Task: estimate the MACE-MPA-0 (machine-learned potential) result for LaNbO4 (#88) (-1.5% biaxial strain in the (001) plane).
Answer: volume 14.3 Å³ per atom
Measurements on unstrained LaNbO4 (C2/c) find a volume of 13.85 Å³/atom (diffraction).

Q: What does rev-vdW-DF2 give for AlTiGeN (#187) (-2% biaxial strain in the (0001) plane)?
A: The volume is 15.9 Å³ per atom.

Q: What does r2SCAN meta-GGA give for Sr2TiReO6 (#225) (remark: doubtful: it includes the strain energy of another functional's geometry)?
A: The formation enthalpy is -2.87 eV per atom.

Q: What does GGA-PBE give for Li2Mn3SbO8 (C2/m)?
A: The calculated VBM–CBM gap is 0.00 eV.

Task: estimate the rev-vdW-DF2 result for Ge2Ga2Te5 (P-3m1) (+1% biaxial strain in the (0001) plane) (remark: doubtful).
Answer: electronic DOS in a window of about ±0.2 eV centered on the Fermi energy 0.383 states/eV per atom and total energy per atom referenced to zero strain 1.187 meV atom⁻¹

Q: What does PET-OMat-S (machine-learned potential) give for BaZn2P2 (#164)?
A: The volume is 22.7 Å³ per atom.
As measured, BaZn2P2 (I4/mmm) has a volume of 21.37 Å³/atom (diffraction).

Q: What does MACE-MPA-0 (machine-learned potential) give for ZrPtSi (Pnma) (+1.8% shear strain between [001] and [010])?
A: The lowest ω_opt(Γ) (< 0 if imaginary) is 81.76 cm-1.

Task: estimate the GGA-PBE result for NbO2 (#141) (remark: doubtful: it includes the strain energy of another functional's geometry).
Answer: ΔE relative to the rutile structure 4.40 meV atom⁻¹

Task: estimate the PW91 result for hcp Co (#194) (-1.6% biaxial strain in the (0001) plane).
Answer: volume 10.5 Å³ per atom
In experiments on unstrained Co (P63/mmc), the volume is 11.07 Å³/atom (diffraction).

Task: estimate the PET-OMAD-S (machine-learned potential) result for tetragonal HfO2 (+1.5% uniaxial strain along [001]).
Answer: volume 11.0 Å³ per atom
Experimentally, unstrained HfO2 (P21/c) has a volume of 11.53 Å³/atom (diffraction).

Task: estimate the r2SCAN meta-GGA result for a freestanding sheet of In6Se5S (+1% biaxial strain in its plane).
Answer: conduction band minimum below the vacuum level 4.39 eV

Task: estimate the PW91 result for CaAu2O4 (#88).
Answer: volume 13.3 Å³ per atom
In experiments on CaAu2O4 (I41/a), the volume is 12.86 Å³/atom (diffraction).

Q: What does optB88-vdW give for NbSbCl (P3m1)?
A: The formation enthalpy is -0.60 eV per atom.

Task: estimate the r2SCAN meta-GGA result for VNbO4 (#65) (spins alternating (110) planes).
Answer: electronic DOS in a window of about ±0.4 eV centered on the Fermi energy 0.341 states/eV per atom and maximum spin magnetic moment on a single atom 1.324 Bohr magnetons

Q: What does vdW-DF-cx give for BaSe3 (#113) (remark: without LO-TO splitting)?
A: The maximum zone-center phonon frequency (no LO-TO splitting) is 224 cm-1.

Task: estimate the GGA-PBEsol result for Ag2CuSn (#6) (+0.8% uniaxial strain along [010]).
Answer: electronic DOS in a window of about ±0.4 eV centered on the Fermi energy 0.260 states/eV per atom

Task: estimate the PET-MAD-S 1.6 (machine-learned potential) result for TiNbAl2 (#156).
Answer: formation enthalpy -0.09 eV per atom

Task: estimate the GGA-PBE result for DyNi2B2 (C2/c).
Answer: cell length a 8.391 Å, unit-cell parameter b 5.261 Å, c lattice constant 6.851 Å and conventional unit cell angle β 126.9 °

Task: estimate the GGA-PBEsol result for KScZr2O6 (I-42m) (on the lattice of KScTi2O6).
Answer: ⟨d_NN⟩ 2.044 Å and average Zr-site bond length (6 nearest neighbors) 1.986 Å

Q: What does optB88-vdW give for Pb2TeS (#166)?
A: The volume is 30.8 Å³ per atom.

Task: estimate the PBEsol+U result for FePb2TaO6 (#53) (remark: not the ground state).
Answer: net magnetization 0.50 μB/atom

Task: estimate the GGA-PBE result for Ti2N2O (#36) (remark: doubtful).
Answer: m_h* (harmonic average over directions) 2.047 m0

Task: estimate the GGA-PBEsol result for α-B6O (+1.6% uniaxial strain along [1-100]).
Answer: total energy per atom referenced to zero strain 3.102 meV atom⁻¹ and axial stress under uniaxial loading (tensile positive) 8.737 GPa

Q: What does GGA-PBE give for simple cubic As?
A: The volume is 20.5 Å³ per atom.
When As (R-3m) is measured, the volume is 21.52 Å³/atom (299 K, diffraction).

Task: estimate the MACE-MPA-0 (machine-learned potential) result for La2ScGaO6 (#123).
Answer: elastic stiffness coefficient c44 85.31 GPa, Voigt-Reuss-Hill Poisson ratio ν_VRH 0.274, longitudinal wave velocity of the polycrystalline aggregate 6.763 km s⁻¹, transverse wave speed c_T in a polycrystalline solid 3.772 km s⁻¹ and Debye temperature derived from elastic moduli 535.5 K

Q: What does GGA-PBEsol give for sinoite (Si2N2O) (-1% uniaxial strain along [001])?
A: The cell length a is 8.943 Å, the unit-cell parameter b is 5.527 Å, the c lattice constant is 4.819 Å, the density is 2.794 g/cm^3, the ⟨d_NN⟩ is 1.669 Å and the minimum distance from O to its nearest neighbors is 1.634 Å.
In experiments on Si2N2O (Cmc21), a = 8.891, b = 5.478, c = 4.83 Å (diffraction, on the paper's own axes). In experiments on unstrained Si2N2O (sinoite, Cmc21), the density is 2.84 g/cm³ (calculated from X-ray cell).

Task: estimate the MACE-MPA-0 (machine-learned potential) result for La4Zr3O12 (#148).
Answer: bulk modulus 136 GPa

Q: What does HSE06@PBE give for a freestanding sheet of MoSSe (+3% biaxial strain in its plane)?
A: The calculated VBM–CBM gap is 1.41 eV.

Q: What does GGA-PBE give for Fe8CuNi3 (#164)?
A: The calculated VBM–CBM gap is 0.00 eV.

Q: What does rVV10 give for CdI2-type VCl2 (P-3m1) (remark: not the ground state)?
A: The bulk modulus is 30 GPa.
Experiment gives it a bulk modulus of 22.5 GPa.

Task: estimate the r2SCAN meta-GGA result for ST12 C.
Answer: isotropic shear modulus μ (Hill approximation) 509.0 GPa, polycrystalline Young's modulus (Hill) 1082 GPa, relative energy E_rel (reference: P63/mmc structure) 925.3 meV atom⁻¹, Voigt-Reuss-Hill Poisson ratio ν_VRH 0.062 and calculated Vickers hardness (empirical relation) 76.85 GPa
Measurements on C (diamond, Fd-3m) find a shear modulus of 533 GPa (polycrystal, 298 K), a Young's modulus of 1000 GPa (type IIa), a Poisson's ratio of 0.07 (indenter) and a Vickers hardness of 10000 kgf/mm² (natural).

Task: estimate the AM05 result for rocksalt BaSe (#225) (+3.6% uniaxial strain along [111]).
Answer: lowest ω_opt(Γ) (< 0 if imaginary) 96.90 cm-1, average high-frequency dielectric constant 5.322 and zero-frequency electronic refractive index (directional average) 2.307
In experiments on unstrained BaSe (B1, Fm-3m), the refractive index is 2.268 (at 589 nm). In experiments on unstrained BaSe (rock-salt, Fm-3m), the electronic permittivity is 4.9.